Computed values

PET-OMat-S (machine-learned potential) gives Na5Cl4Br (I4/mmm) a bulk modulus K of 22 GPa.
GGA-PBEsol gives iron(II) fluoride (FeF2) (P4_2/mnm, no. 136) a bulk modulus K of 109 GPa. Experiment gives FeF2 (P42/mnm) a bulk modulus of 100 GPa.
r²SCAN predicts that dhcp aluminum (relaxed from P63/mmc) has a bulk modulus K of 92 GPa. In experiments on Al (Fm-3m), the bulk modulus is 70 GPa (approximate).
PET-OMat-S (machine-learned potential) predicts that GdYPt2Sb2 (R3m, no. 160) has a bulk modulus K of 97 GPa.
GGA-PBE predicts that CsSnClBr2 (P4/mmm, no. 123) has a bulk modulus K of 21 GPa.
PET-MAD-S 1.6 (machine-learned potential) gives Ag4AsCl (R-3m, no. 166) a bulk modulus K of 42 GPa.
DFT-LDA gives titanium (Ti) (Fm-3m, no. 225) a bulk modulus K of 122 GPa. Measurements on Ti (P63/mmc) find a bulk modulus of 108 GPa (polycrystal, 293 K).
PET-OMat-S (machine-learned potential) gives PrMn3C2 (P6/mmm) a bulk modulus K of 197 GPa.
GGA-PBE gives BaLi2Se2 (I4/mmm, no. 139) a bulk modulus K of 37 GPa.
MACE-MPA-0 (machine-learned potential) predicts that ZrTiGe2 (Pmma, no. 51) (remark: doubtful) has a bulk modulus K of 132 GPa.
PBE+D3(BJ) gives ZrPCl (P3m1, no. 156) a bulk modulus K of 32 GPa.
GFN1-xTB (tight binding) predicts that Sn2GeSi5 (Pm, no. 6) has a bulk modulus K of 64 GPa.
MACE-MPA-0 (machine-learned potential) gives Fe3PdN (Pm-3m, no. 221) a bulk modulus K of 143 GPa.
GGA-PBEsol predicts that In3Bi (Fm-3m, no. 225) has a bulk modulus K of 43 GPa.
GFN1-xTB (tight binding) gives TiSi5N8 (I-4, no. 82) a bulk modulus K of 200 GPa.
GFN1-xTB (tight binding) gives SnGeSi4N8 (Pm) a bulk modulus K of 147 GPa.
MACE-MPA-0 (machine-learned potential) predicts that CoPtSi4 (P4/mmm, no. 123) has a bulk modulus K of 154 GPa.
GGA-PBEsol predicts that NaBiSeTe (R3m, no. 160) has a bulk modulus K of 33 GPa.
PET-OMat-S (machine-learned potential) predicts that In2PSb (P3m1, no. 156) has a bulk modulus K of 44 GPa.
GGA-PBEsol predicts that In3GaP3Sb (Pmm2, no. 25) has a bulk modulus K of 61 GPa.
SevenNet-l3i5 (machine-learned potential) gives Ta2TiRuO8 (P2/m, no. 10) a bulk modulus K of 228 GPa.
PET-OMat-S (machine-learned potential) gives Sc2TiS4Cl2 (I4/mmm, no. 139) a bulk modulus K of 43 GPa.
DFT-LDA predicts that K3IBr2 (P-3m1) has a bulk modulus K of 18 GPa.
rigid-ion Morse (force field) predicts that SnGe2SiO8 (Pmmm, no. 47) has a bulk modulus K of 272 GPa.